Formula; Symmetry; System; Method; Remark; Result; lab value
6H-B phase of Ba3NiO9Sb2; -; -; r2SCAN+U, corrected for spin-orbit coupling; -; formation energy -2.34 eV per atom; -
C6Cr23; #225; -; r2SCAN+D3; -; spin moment per Cr atom 2.09 Bohr magnetons; -
AlSc2; #194; -; HSE06+D3; -; "cell parameter a 4.806 Å; cell length c 6.047 Å"; a = 4.888, c = 6.166 Å (Ni2In type, powder, X-ray diffraction)
As2K3S8Sm; #15; -; HSE06; 4f levels left out; computed minimum vertical gap between the valence and conduction bands 3.06 eV; band gap 2.2 eV (UV/vis/NIR spectroscopy)
MnP-type platinum silicide; -; -; LAK; -; "cell parameter a 5.702 Å; unit-cell edge length b 3.606 Å; cell length c 6.008 Å"; a = 5.577, b = 3.587, c = 5.916 Å (diffraction, on the paper's own axes)
3C-silicon carbide; -; -; vdW-DF2; -; transverse optical phonon frequency at the Γ point 749 1/cm; zone-centre TO phonon 793 cm⁻¹ (3C (zincblende), inelastic X-ray scattering)
rocksalt strontium telluride; #225; on the r2SCAN+rVV10 structure; B3LYP; -; computed minimum vertical gap between the valence and conduction bands 3.77 eV; smallest direct gap 3.6 eV (optical spectroscopy)
CsCl-type zirconium cobalt; -; -; r2SCANh; -; cell volume per atom 16.9 Å^3/atom; volume 16.09 Å³/atom (diffraction)
eitelite C2MgNa2O6; -; -; BLYP; -; incompressibility 58 GPa; bulk modulus 68.6 GPa (single crystal, synchrotron single-crystal XRD in a diamond-anvil cell)
hexagonal close-packed thulium; -; -; r2SCAN+D4; -; "cell parameter a 3.520 Å; cell length c 5.649 Å"; a = 3.54, c = 5.56 Å (hexagonal)
copper thiophosphate (Cu3PS4); #31; -; PBE+D3; -; "cell parameter a 7.164 Å; unit-cell edge length b 6.255 Å; cell length c 6.015 Å"; a = 7.289, b = 6.334, c = 6.083 Å (single crystal, 296 K, single-crystal XRD, on the paper's own axes)
GdFeO3-type O3TiY; -; -; HSE06+D3; the highest polar mode's; transverse optical phonon frequency at the Γ point 575 1/cm; -